Calculated properties

r2SCAN run on rhombohedral Ba₂Si₅N₈ (space group R3m) finished: shear modulus = 73 GPa, Young's modulus = 186 GPa
r2SCAN run on LaRu2As2 (space group I4/mmm) finished: shear modulus = 56 GPa, Young's modulus = 144 GPa
r2SCAN run on hexagonal gadolinium niobium boride (GdNb₂B₆) (space group P6/mmm) finished: shear modulus = 216 GPa, Young's modulus = 498 GPa
r2SCAN run on NaHSe (space group Cc) finished: shear modulus = 2.5 GPa
r2SCAN run on hexagonal strontium mercury oxide (SrHgO₂) (space group P6₃/mmc) finished: shear modulus = 14 GPa, Young's modulus = 38 GPa
r2SCAN run on Ti2BS (space group R-3m) finished: shear modulus = 114 GPa, Young's modulus = 274 GPa
r2SCAN run on Si2ON2 (space group Cmc21) finished: shear modulus = 102 GPa, Young's modulus = 244 GPa; vs observed: shear modulus = 100 GPa (ceramic, 99.6% dense), Young's modulus = 216.5 GPa (polycrystal, 100% dense, ultrasonic pulse-echo overlap and resonance)
r2SCAN run on IrZn (space group P63/mmc) finished: shear modulus = 98 GPa, Young's modulus = 258 GPa
PBE run on tetragonal hafnium titanium antimonide (HfTi₅Sb₂) (space group P4̄m2) finished: shear modulus = 24 GPa, Young's modulus = 68 GPa
r2SCAN run on rhombohedral TlSbSe₂ (space group R3̄m) finished: shear modulus = 23 GPa, Young's modulus = 58 GPa
r2SCAN run on CoNiAl2 (space group P4/mmm) finished: shear modulus = 104 GPa, Young's modulus = 262 GPa
r2SCAN run on rhombohedral Ir₃Te₈ finished: shear modulus = 55.4 GPa, Young's modulus = 133 GPa
r2SCAN+U run on monoclinic nickel metaborate (space group C2/c) finished: shear modulus = 125 GPa, Young's modulus = 313 GPa
r2SCAN run on hexagonal lithium gadolinium gallium germanide (Li₂Gd₂GaGe) (space group P6̄m2) finished: shear modulus = 34.4 GPa, Young's modulus = 86 GPa
r2SCAN run on tetragonal palladium indium selenide (Pd₈In₂Se) (space group P4/mmm) finished: shear modulus = 51 GPa, Young's modulus = 138 GPa
r2SCAN run on orthorhombic cobalt nickel boride (CoNi₂B₃) (space group Cmcm) finished: shear modulus = 136.6 GPa, Young's modulus = 354 GPa
r2SCAN run on hexagonal PdAu₂Bi₃ intermetallic (space group P6₃22) finished: shear modulus = 19 GPa, Young's modulus = 53 GPa
r2SCAN run on Co2RhSn3 (space group Cmmm) finished: shear modulus = 77 GPa, Young's modulus = 197 GPa
r2SCAN+rVV10 run on LaPtSb (space group F-43m) finished: shear modulus = 30 GPa, Young's modulus = 82 GPa
r2SCAN+rVV10 run on hexagonal potassium barium copper arsenide (KBa₂Cu₃As₃) (space group P6̄2m) finished: shear modulus = 33 GPa, Young's modulus = 83 GPa
r2SCAN+rVV10 run on tetragonal KTa₂O₄F₃ (space group I4/mmm) finished: shear modulus = 71 GPa, Young's modulus = 167 GPa
r2SCAN run on tetragonal cerium platinum silicide (CePt₂Si₂) (space group P4/nmm) finished: shear modulus = 55.4 GPa, Young's modulus = 148 GPa
PBE run on rhombohedral titanium niobium tungsten carbide (TiNb₃WC₅) (space group R3m) finished: shear modulus = 201 GPa, Young's modulus = 493 GPa
PBE run on hexagonal TaIr₃ intermetallic (space group P6₃/mmc) finished: shear modulus = 191.3 GPa, Young's modulus = 480 GPa
r2SCAN run on orthorhombic RhAsS (space group Pca2₁) finished: shear modulus = 102 GPa, Young's modulus = 250 GPa
r2SCAN run on lutetium cobaltite perovskite (space group Pnma) finished: shear modulus = 114 GPa, Young's modulus = 294 GPa
PBE run on trigonal titanium vanadium sulfide (TiVS₂) (space group P3̄m1) finished: shear modulus = 102 GPa, Young's modulus = 238 GPa
r2SCAN+rVV10 run on BaCuAs (space group P63/mmc) finished: shear modulus = 39 GPa, Young's modulus = 97 GPa
PBE run on hexagonal tantalum manganese silicide (TaMnSi) (space group P6̄2m), no spin finished: shear modulus = 99 GPa, Young's modulus = 260 GPa
r2SCAN run on tetragonal MgPd₂Ag intermetallic (space group I4/mmm) finished: shear modulus = 33 GPa, Young's modulus = 90 GPa
r2SCAN+rVV10 run on trigonal magnesium gold oxide (MgAu₂O₆) (space group P3̄1m) finished: shear modulus = 38 GPa, Young's modulus = 95 GPa
r2SCAN run on monoclinic Mo₇B₂C₃ (space group C2/m) finished: shear modulus = 158.5 GPa, Young's modulus = 407 GPa